When Na3WN3 (Cc) (+1% biaxial strain in the (010) plane) is calculated with r2SCAN, the calculated smallest direct gap is 2.023 eV.

Experimentally, Au (Fm-3m) has a volume of 16.88 Å³/atom (293 K, diffraction). We ran CHGNet 0.3.0 (machine-learned potential) on Au (Fm-3m) and found that its average volume per atom is 18.2 A^3/atom.

We ran PBE+D3(BJ) on Re1 S1 Se1 (P-6m2, No. 187) and found that its average volume per atom is 17.8 A^3/atom.

We ran GFN1-xTB (tight binding) on C5 Si4 Sn1 (P3m1, No. 156) (+1.12% [1-100]/[11-20] shear strain) (remark: doubtful) and found that its electron band mass is 0.59 mₑ.

When Cu3 Ni3 Sn2 (Pmm2, No. 25) (-0.5% (001) biaxial strain) is calculated with PBE, the average volume per atom is 13.6 A^3/atom.

When AuAg2CuIn12 (Pmm2) (-1.6% biaxial strain in the (100) plane) is calculated with PET-OMat-S (machine-learned potential), the average volume per atom is 25.2 A^3/atom.

When Sc4 Se1 Te2 (R-3m, No. 166) is calculated with PET-MAD-S 1.6 (machine-learned potential), the formation energy is -1.20 eV atom⁻¹.

When Al1 Ga1 In2 O6 (R3, No. 146) (ε$_{biax}$ = +3% in the (0001) plane, all other strains zero) is calculated with HSE06@PBE, the calculated smallest direct gap is 3.437 eV.

When Nb1 O4 V1 (Cmmm, No. 65) is calculated with LAK, the magnetization M is 0.33 Bohr magnetons per atom.

When ZnCdIn4Se8 (C2) (+1% uniaxial strain along [001], other dimensions held) is calculated with LDA, the electron band mass is 0.10 mₑ.

When Al2 Bi1 O6 Ru1 (R3, No. 146) is calculated with r2SCAN, the electronic density of states near the Fermi level (within about 0.2 eV) is 0.378 states/eV per atom, the spin polarization around the Fermi energy is -99.98 % and the maximum local spin moment is 0.580 μ_B.

We ran PBEsol on Mg2AsCl (R3m) (+1.5% biaxial strain in the (0001) plane) and found that its strain perpendicular to the (0001) plane is -2.305 %.

When C1 Nb1 Ta1 (P3m1, No. 156) (+1.5% (10-10) biaxial strain) is calculated with PET-OMat-S (machine-learned potential), the average volume per atom is 14.4 A^3/atom.

We ran PBE0 on As3 Ga2 In3 P2 (R3m, No. 160) (external pressure of 2 GPa) and found that its calculated smallest direct gap is 1.441 eV.

We ran PBEsol on Ga1 La1 O3 (Imma, No. 74) and found that its longest La bond length in the first coordination shell is 2.498 Å.

When C2 Ta1 Ti1 (Pmmn, No. 59) is calculated with r2SCAN, the lattice parameter along the a axis is 3.113 Å, the b is 4.406 Å, the length of lattice vector c is 6.212 Å, the mass density is 9.856 g/cm³, the average nearest-neighbor distance ⟨d$_{NN}$⟩ is 2.185 Å and the shortest Ta nearest-neighbour distance is 2.190 Å.

We ran MACE-MPA-0 (machine-learned potential) on Al1 Lu1 O3 (R3m, No. 160) and found that its formation energy is -3.45 eV atom⁻¹.

We ran PBE+rVV10L on In1 K1 Pd1 (F-43m, No. 216) (external pressure of 3 GPa) and found that its calculated E$_g$ is 0.00 eV.

When Bi2 Br1 Cd2 I1 S4 (Cm, No. 8) (+3.6% (001) biaxial strain) is calculated with r2SCAN, the lattice parameter along the a axis is 13.73 Å, the b is 4.217 Å, the length of lattice vector c is 9.535 Å, the mass density is 5.893 g/cm³, the average nearest-neighbor distance ⟨d$_{NN}$⟩ is 2.646 Å and the shortest Cd nearest-neighbour distance is 2.548 Å.

We ran Stillinger-Weber (force field) on Cd4 S1 Se1 Te2 (Pm, No. 6) (external pressure of 4 GPa) and found that its lowest ω$_{opt}$(Γ) (< 0 if imaginary) is 56.36 cm⁻¹.

We ran LDA on Hf1 N1 (P6$_3$/mmc, No. 194) (NiAs-type starting geometry) and found that its electronic density of states near the Fermi level (within about 0.2 eV) is 0.371 states/eV per atom and its average band velocity magnitude at E$_F$ is 5.477 10⁵ m/s.

We ran PBE+D3(BJ) on Sb2 Te1 (P4/nmm, No. 129) and found that its formation energy is 0.13 eV atom⁻¹.

As measured, CeO2 (Fm-3m) has a shear modulus of 82.7 GPa (cubic fluorite, ceramic, ultrasonic shear sound speed and XRD density), a Young's modulus of 249 GPa (fluorite, polycrystal, 298 K), a C11 of 403 GPa (fluorite, single crystal, 298 K), a C12 of 105 GPa (Brillouin scattering), a C44 of 60 GPa (Brillouin scattering) and a Poisson's ratio of 0.3 (fluorite). When ceria (CeO$_2$) (Fm-3m, No. 225) is calculated with SevenNet-l3i5 (machine-learned potential), the G$_H$ is 66.45 GPa, the modulus of elasticity (Hill average) is 176.6 GPa, the single-crystal elastic constant C11 is 318.5 GPa, the single-crystal elastic constant C12 is 98.55 GPa, the single-crystal elastic constant C44 is 46.85 GPa and the Poisson's ratio from the Hill-averaged bulk and shear moduli is 0.329.

We ran PBEsol on Mn3CoCu2Al6 (P4/mmm) (at 20 GPa) and found that its electronic density of states near the Fermi level (within about 0.4 eV) is 0.507 states/eV per atom, its spin polarization around the Fermi energy is -44.61 % and its maximum local spin moment is 1.692 μ_B.

When C1 N2 Nb2 Ta1 (C2/m, No. 12) (external pressure of 4 GPa) is calculated with r2SCAN, the electronic density of states near the Fermi level (within about 0.4 eV) is 0.407 states/eV per atom.

When C2 Sc1 Ta1 (R-3m, No. 166) (+0.8% (0001) biaxial strain) is calculated with PBEsol, the lattice parameter along the a axis is 3.195 Å, the length of lattice vector c is 15.70 Å, the mass density is 8.972 g/cm³, the average nearest-neighbor distance ⟨d$_{NN}$⟩ is 2.240 Å, the shortest Ta nearest-neighbour distance is 2.218 Å and the longest Ta bond length in the first coordination shell is 2.218 Å.

When F5 Mg1 Sb1 (P2$_1$/c, No. 14) (+1.6% (010) biaxial strain) is calculated with HSE06@PBE, the calculated smallest direct gap is 5.644 eV.

When KLaNb2O6 (P4/mmm) is calculated with MACE-MPA-0 (machine-learned potential), the incompressibility is 176 GPa.

We ran r2SCAN on Ag1 Pt1 (P4/mmm, No. 123) (remark: doubtful: it includes the strain energy of another functional's geometry) and found that its formation energy is 0.01 eV atom⁻¹.

We ran PBEsol on Al1 Au1 Cd1 Se4 (R3m, No. 160) and found that its formation energy is -0.30 eV atom⁻¹.

We ran rev-vdW-DF2 on Ge2 Se1 Te1 (Cm, No. 8) and found that its calculated smallest direct gap is 0.600 eV.

When ZrNbN2 (P-3m1) is calculated with PBE, the mass density is 7.707 g/cm³, the average nearest-neighbor distance ⟨d$_{NN}$⟩ is 2.244 Å, the lattice parameter along the a axis is 3.193 Å and the length of lattice vector c is 15.53 Å.